Compound, Space group, measured, Theory, Remark, Result
Y₂Ni₁₇, C2/m, -, DFT (PBE), -, shear modulus 69 GPa; Young's modulus 182 GPa
NiAl₃, Cmcm, "NiAl3 (ε, Pnma): density 3.95 g/cm³", r2SCAN meta-GGA, -, density 4.02 g/cm³; energy above competing phases 47 meV/atom; cohesive energy 4.22 eV/atom; states at Fermi level 0.30 per eV per atom
K₄Zn₃Ga₂Sb₃, P6̄m2, -, r²SCAN+rVV10, -, formation energy -0.39 eV per atom
HoYSc₂O₆, Amm2, -, optB86b-vdW, 4f moments left out, net magnetic moment 0.00 μB per atom
Sm₅NiBi₃, P6₃/mcm, -, DFT (PBEsol), 4f moments left out, net magnetic moment 0.00 μB per atom
PuRu₂Si₂, I4/mmm, -, DFT (PBE), -, formation energy -0.70 eV per atom
CoTeBr, P3m1, -, DFT (PBE), -, calculated least direct gap 0.95 eV
GaHCl₂, P1̄, "GaHCl2 (C2/c): volume 22.85 Å³/atom (143 K, diffraction)", r²SCAN+rVV10, -, volume 21.6 Å³ per atom